compound; space group; case; functional; result; experimental value
CaTiO3; Amm2; -; HSE; "computed minimum direct band gap 4.481 eV; reciprocal of the direction-averaged inverse hole effective mass 1.220 m_0"; CaTiO3 (orthorhombic perovskite, Pnma): smallest direct gap = 3.5 eV (Gamma-Gamma, approximate)
NaCu₂VTe₄; P4̄2m; -; HSE; "computed minimum direct band gap 1.473 eV; reciprocal of the direction-averaged inverse hole effective mass 0.466 m_0"; -
Zr2HfS2Se4; P3m1; -; PBEsol0; "computed minimum direct band gap 2.359 eV; median optical transition energy 5.488 eV"; -
cubic copper(I) nitride; -; ε_biax = +1.6% in the (110) plane, all other strains zero; LC-ωPBE; computed minimum direct band gap 5.893 eV; Cu3N (Pm-3m): smallest direct gap = 2.15 eV (film, direct, activated reactive evaporation)
CaB₂Se₄; Cccm; at the lattice parameters of CaB₂S₄; HSE; "computed minimum direct band gap 2.003 eV; reciprocal of the direction-averaged inverse hole effective mass 0.419 m_0"; -
K2Ga2As3; P21/c; +0.75% uniaxial strain along [100]; GGA-PBEsol; computed minimum direct band gap 1.117 eV; -
SrTaAsO₆; P312; -; r²SCAN; computed minimum direct band gap 3.271 eV; -
Ba₂ZrTiO₆; P4/mmm; -; DD-r²SCANH; "computed minimum direct band gap 3.849 eV; median optical transition energy 9.742 eV"; -
mercuric sulfide; P3m1; -; HSE; computed minimum direct band gap 0.352 eV; HgS (P3221): band gap = 2.0 eV
C10H8; P21/c; -; HSE06+D3; computed minimum direct band gap 4.099 eV; band gap = 5.0 eV (lower end of the quoted range of measured gaps)
KGaPbS₄; I4̄; at the lattice parameters of KGaSnS₄; DD-r²SCANH; computed minimum direct band gap 3.180 eV; -
Zr₅SSe₉; P3m1; ε_biax = -3% in the (0001) plane, all other strains zero; r²SCAN+D3(BJ); computed minimum direct band gap 1.077 eV; -
Hf2N2O; C2/m; -; HSE; computed minimum direct band gap 3.411 eV; -
zirconium germanate; P4/nbm; ε_biax = +2% in the (001) plane, all other strains zero; GW (G₀W₀@r²SCAN); computed minimum direct band gap 5.214 eV; -
B4 zinc(II) oxide; -; ε_biax = -1.2% in the (101̄0) plane; SCAN+rVV10; computed minimum direct band gap 1.141 eV; unstrained ZnO (adamantine, P63mc): band gap = 3.3 eV (300 K)
C40 tungsten disilicide; -; uniaxially strained by +2% along [0001]; HSE; "computed minimum direct band gap 1.132 eV; median optical transition energy 3.936 eV"; -
NbVO5; P4/nmm; +2% uniaxial strain along [001], other dimensions held; evGW@r²SCAN; computed minimum direct band gap 4.095 eV; -
sodium hexafluorotantalate; P4₂/mcm; -; HSE; "computed minimum direct band gap 8.488 eV; elastic constant C11 47.38 GPa; elastic constant C12 15.23 GPa; elastic constant C13 13.75 GPa; elastic constant C33 38.71 GPa; elastic constant C44 -2.55 GPa"; -
HfGeO4; P21/c; -; SCAN; computed minimum direct band gap 3.182 eV; -
AgLi₂AcBi₂; P3̄m1; at the lattice parameters of NaLi₂AcBi₂; HSE12s; computed minimum direct band gap 0.704 eV; -
W₂S₂SeTe; -; sheet; HSE; computed minimum direct band gap 1.909 eV; -
carbon disulphide; P4₂/mnm; external pressure of 0.5 GPa; DFT-LDA; computed minimum direct band gap 2.358 eV; -
PbZn2O3; Immm; -; HSE; "computed minimum direct band gap 2.899 eV; reciprocal of the direction-averaged inverse hole effective mass 0.717 m_0; GH 49.93 GPa; Young's modulus E in the Hill approximation 133.4 GPa; Voigt-Reuss-Hill Poisson ratio ν_VRH 0.336; longitudinal acoustic velocity (polycrystalline average) 4.886 km/s"; -
BAlN₂; Pca2₁; -; r²SCAN; computed minimum direct band gap 5.291 eV; -